First-principles data

HSE predicts that Be2LiNaP2 in P-3m1 has an atomic volume of 15.4 Å^3/atom.
HSE predicts that V2Mo in I41/amd has an atomic volume of 13.9 Å^3/atom.
GGA-PBEsol predicts that Y2SH4 in R-3m has an atomic volume of 11.5 Å^3/atom.
HSE predicts that D022 Ni3Ta (-1.2% biaxial strain in the (100) plane) has an atomic volume of 11.8 Å^3/atom. Measurements on unstrained Ni3Ta (I4/mmm) find a volume of 12.26 Å³/atom (diffraction).
PET-OMat-S (machine-learned potential) predicts that Cu4SiGeS6 in Cm has an atomic volume of 18.4 Å^3/atom.
PET-OMat-S (machine-learned potential) gives Zn4CaSe4Te in Imm2 an atomic volume of 27.0 Å^3/atom.
GGA-PBEsol gives ZnFeRuTa in Imm2 an atomic volume of 13.5 Å^3/atom.
EAM (force field) predicts that PtNiCuAl3 in P3m1 has an atomic volume of 13.7 Å^3/atom.
HSE12 gives Pd3ScMg2 in P4/mmm an atomic volume of 16.6 Å^3/atom.
r2SCAN+D3(BJ) gives PrHI2 in P63/mmc an atomic volume of 28.5 Å^3/atom.
vdW-DF2 predicts that Hf2PdSi2 in Immm has an atomic volume of 17.6 Å^3/atom.
BEEF-vdW gives VWN in Imma an atomic volume of 11.5 Å^3/atom.